DFT results

Task: estimate the DFT-PBE result for intermetallic CoAl3 (P42/mnm, #136) (lattice parameters set to CoGa3 values).
Answer: average nearest-neighbor distance ⟨dNN⟩ 2.391 angstrom and mean distance between the Al site and its first-shell neighbors 2.667 angstrom

Q: What does rev-vdW-DF2 give for alpha-SnS (Pnma)?
A: The calculated smallest direct gap is 0.944 eV.
Measurements on SnS (Pnma) find a smallest direct gap of 1.28 eV (orthorhombic puckered-layer (Pmcn), 300 K, polarized reflection/transmission).

Task: estimate the WC result for the lithium titanium oxide Li8TiO6 (R-3, #148) (at p = 9 GPa).
Answer: average volume per atom 8 Å³ per atom

Q: What does DFT-PBEsol give for intermetallic MgMo4Al (C2/m, #12)?
A: The calculated bandgap is 0.0 eV.

Task: estimate the DFT-PBE result for the calcium titanium tin oxide Ca2TiSnO6 (Pmm2, #25) (remark: doubtful: it includes the strain energy of another functional's geometry).
Answer: heat of formation -2.6 eV atom⁻¹

Q: What does PBE+D3(BJ) give for Sn4S5Se3 (P3m1) (+3% biaxial strain in the (0001) plane, other dimensions held)?
A: The calculated smallest direct gap is 0.679 eV.
In the lab, unstrained SnS1.25Se0.75 (alloy, P-3m1) shows an optical gap of 1.71 eV (300 K, piezoreflectance).

Q: What does DFT-PBE give for the hafnium vanadium silicide HfV3Si4 (Pm, #6) (lattice parameters set to HfTi3Si4 values)?
A: The electronic density of states near the Fermi level (within about 0.2 eV) is 0.858 states/eV per atom.

Q: What does MACE-MPA-0 (machine-learned potential) give for metallic silver (Ag) (R-3m, #166)?
A: The average volume per atom is 18 Å³ per atom.
When Ag (Fm-3m) is measured, the volume is 17.06 Å³/atom (diffraction).

Q: What does DFT-PBE give for the hafnium zirconium titanium oxide HfZrTi2O8 (C222, #21) (ε_[010] = -3%, uniaxial)?
A: The average volume per atom is 13 Å³ per atom.

Q: What does HSE06@PBE give for intermetallic CaMg2Bi2 (P-3m1, #164)?
A: The calculated bandgap is 1.1 eV.

Task: estimate the PBE0@PBE result for the strontium lanthanum ruthenium oxide Sr2LaRuO6 (R-3, #148) (under biaxial strain of +1.5% in the (11-20) plane).
Answer: maximum site-projected spin moment 2.026 Bohr magnetons

Q: What does DFT-PBEsol give for K5PS4Cl2 (Amm2, #38) (lattice parameters set to Ag5PS4Cl2 values)?
A: The lowest optical-branch frequency at the BZ center (negative for an imaginary mode) is -100.0 1/cm, the ε∞ (isotropic average) is 3.757 and the direction-averaged n(0) is 1.938.

Task: estimate the GW (G₀W₀@PBE) result for rutile TiO2 (P42/mnm) (+2.25% biaxial strain in the (001) plane).
Answer: calculated bandgap 3.1 eV
Experiment gives unstrained TiO2 (rutile, P42/mnm) a band gap of 3.1 eV (nominal reported gap).

Task: estimate the DFT-PBEsol result for Ba3CaN2O (P4/mmm, #123).
Answer: heat of formation -1.2 eV atom⁻¹

Task: estimate the DFT (LDA) result for the niobium tungsten oxide NbWO4 (Cmmm, #65) (under biaxial strain of -1.2% in the (001) plane).
Answer: calculated bandgap 0.0 eV

Q: What does DFT (r2SCAN) give for intermetallic Li2InCd (Fm-3m, #225) (at p = 2 GPa) (remark: doubtful)?
A: The Fermi-surface average of vF is 13.18 10⁵ m/s.